Computed values

MnCo₂B₄ (space group Immm)
functional: DFT-LDA
formation energy from the elements: -0.42 eV/atom

Rb₂PbI₄ (space group C2/m)
functional: SCAN
remark: doubtful: it includes the strain energy of another functional's geometry
formation energy from the elements: -1.41 eV/atom

Pb2Cd3SeTe4 (space group Immm)
functional: HSE06 hybrid DFT
remark: doubtful: it includes the strain energy of another functional's geometry
formation energy from the elements: -0.43 eV/atom

PdRu₆ (space group R3̄m)
functional: HSE06 hybrid DFT
formation energy from the elements: 0.15 eV/atom

Y2CoNi4Si3 (space group P-4m2)
functional: PET-OMat-S (machine-learned potential)
formation energy from the elements: -0.69 eV/atom

UNi₂P₂O₁₀ (space group P1̄)
functional: HSE06 hybrid DFT
formation energy from the elements: -2.45 eV/atom

TaMoCo3Cu (space group R3m)
functional: HSE06 hybrid DFT
formation energy from the elements: 0.00 eV/atom

Ni₂AgAl₅ (space group P2)
functional: GGA-PBEsol
formation energy from the elements: -0.23 eV/atom

Cu₅AgP (space group P4/mmm)
functional: r2SCAN meta-GGA
formation energy from the elements: 0.02 eV/atom

CoNi₃Cu₄ (space group R3m)
functional: MACE-MPA-0 (machine-learned potential)
formation energy from the elements: 0.04 eV/atom

VCu (space group P4/mmm)
functional: GGA-PBEsol
formation energy from the elements: 0.12 eV/atom

SiS₂ (space group Pa3̄)
functional: DFT-LDA
formation energy from the elements: -0.41 eV/atom
expt.: SiS2 (Ibam): formation enthalpy = -250 kJ/mol (298 K, thermochemical tables)

InAl₆BN₈ (space group P3m1)
functional: HSE06 hybrid DFT
formation energy from the elements: -1.07 eV/atom

ordered Au₂Se₀.₅S₀.₅ (space group R3̄m)
functional: HSE06 hybrid DFT
remark: doubtful: it includes the strain energy of another functional's geometry
formation energy from the elements: 0.34 eV/atom

YCoF₅ (space group C2/c)
functional: HSE06 hybrid DFT
formation energy from the elements: -3.58 eV/atom

Ba₄Zn₂Al (space group R3̄m)
functional: AM05
remark: doubtful: it includes the strain energy of another functional's geometry
formation energy from the elements: -0.03 eV/atom

AgCuS (space group Cmcm)
functional: r2SCAN+D4
remark: doubtful: it includes the strain energy of another functional's geometry
formation energy from the elements: -0.20 eV/atom

CeMnCuGe₂ (space group I4̄m2)
functional: TM
formation energy from the elements: -0.52 eV/atom

IrSnSe4 (space group P2/m)
functional: MACE-MPA-0 (machine-learned potential)
remark: doubtful: it includes the strain energy of another functional's geometry
formation energy from the elements: -0.32 eV/atom

Cu₃Co₅O₈ (space group C2/m)
functional: PBE+U
formation energy from the elements: -1.09 eV/atom

NbPt₆Ga (space group P4/mmm)
functional: HSE06 hybrid DFT
formation energy from the elements: -0.74 eV/atom

In₄Ga₂P₅As (space group P3m1)
functional: TM
remark: doubtful: it includes the strain energy of another functional's geometry
formation energy from the elements: -0.19 eV/atom

HfSn3S4Te4 (space group C2)
functional: GGA-PBEsol
formation energy from the elements: -0.48 eV/atom

Mg₃CdPbO₆ (space group R3m)
functional: DFT-LDA
remark: doubtful: it includes the strain energy of another functional's geometry
formation energy from the elements: -1.91 eV/atom